| formula | symmetry | functional | result | experiment |
|---|---|---|---|---|
| orthorhombic SrO$_3$ | Aea2 | HSE06 | computed least direct gap 4.48 eV; computed band gap with spin-orbit coupling 4.48 eV | - |
| Cu3ZnInSnO6 | P21 | HSE06 | computed least direct gap 1.73 eV; computed band gap with spin-orbit coupling 1.65 eV; density 5.04 g/cm³; energy above competing phases 206 meV/atom | - |
| hexagonal AcO$_4$N | P$\bar{6}$2c | HSE06 | computed least direct gap 2.83 eV; computed band gap with spin-orbit coupling 2.43 eV | - |
| cubic Sn$_5$Ag$_3$P$_6$ | I$\bar{4}$3m | r²SCANh | computed least direct gap 1.18 eV; density 5.63 g/cm³; energy above competing phases 20 meV/atom | - |
| LiCd2GaO4 | Pc | HSE06 | computed least direct gap 2.71 eV; computed band gap with spin-orbit coupling 2.70 eV | - |
| monoclinic AlMoP$_3$O$_{12}$ | P2$_1$/c | HSE06 | computed least direct gap 2.84 eV | - |
| monoclinic BeSrBa$_2$O$_4$ | P2$_1$/c | HSE06 | computed least direct gap 4.32 eV | - |
| tetragonal HgMgAgTlS$_4$ | I$\bar{4}$ | r²SCANh | computed least direct gap 1.13 eV; density 5.57 g/cm³; energy above competing phases 22 meV/atom | - |
| FeAuO3 | Pnma | r²SCAN+U | computed least direct gap 1.53 eV | - |
| orthorhombic InAgBa$_2$Te$_3$ | Cmce | HSE06 | computed least direct gap 0.94 eV; computed band gap with spin-orbit coupling 0.67 eV | - |
| orthorhombic BiBa$_4$LiTe$_3$ | Pmmn | HSE06 | computed least direct gap 1.63 eV; computed band gap with spin-orbit coupling 1.17 eV | - |
| tetragonal InMgYS$_4$ | P4$_1$22 | HSE06 | computed least direct gap 3.40 eV; computed band gap with spin-orbit coupling 3.36 eV | - |
| orthorhombic TiGeO$_4$ | Cmmm | HSE06 | computed least direct gap 2.90 eV | - |
| triclinic Bi$_2$Sb$_3$As$_3$O$_{12}$ | P$\bar{1}$ | HSE06 | computed least direct gap 4.26 eV | - |
| tetragonal ordered In$_{0.5}$Ga$_{0.5}$N | P$\bar{4}$m2 | HSE06 | computed least direct gap 1.37 eV; computed band gap with spin-orbit coupling 1.36 eV | In0.5Ga0.5N (alloy, wurtzite, P63mc): band gap 1.75 eV (film, 295 K, optical absorption) |
| monoclinic Al$_2$MgSiN$_4$ | Pc | HSE06 | computed least direct gap 5.47 eV | - |
| triclinic Mg$_2$Cu$_2$Li$_2$PH$_4$Cl$_9$ | P1 | HSE06 | computed least direct gap 4.30 eV | - |
| tetragonal CsRbSH$_2$Se | P4 | HSE06 | computed least direct gap 4.28 eV; computed band gap with spin-orbit coupling 4.24 eV | - |
| monoclinic Ti$_2$Th$_2$AlRbO$_{10}$ | P2$_1$/c | HSE06 | computed least direct gap 4.83 eV | - |
| cubic BiSr$_3$N | Pm$\bar{3}$m | HSE06 | computed least direct gap 0.92 eV | optical gap 0.89 eV (at an unstated temperature, by diffuse reflectance, on a powder) |
| NaBiS2 | C2/m | r²SCAN+rVV10 | computed least direct gap 1.38 eV | NaBiS2 (alloy, Fm-3m): band gap 1.4 eV (nanostructure, optical absorption) |
| InPS<sub>2</sub>Se<sub>2</sub> | No. 1 | HSE06+D3 | computed least direct gap 3.13 eV; computed band gap with spin-orbit coupling 2.83 eV; density 4.11 g/cm³; energy above competing phases 27 meV/atom | - |
| orthorhombic GePSe | Pnna | r²SCAN+rVV10 | computed least direct gap 1.85 eV | - |
| CuZn2AlS4 | I-42m | HSE06 | computed least direct gap 3.09 eV | - |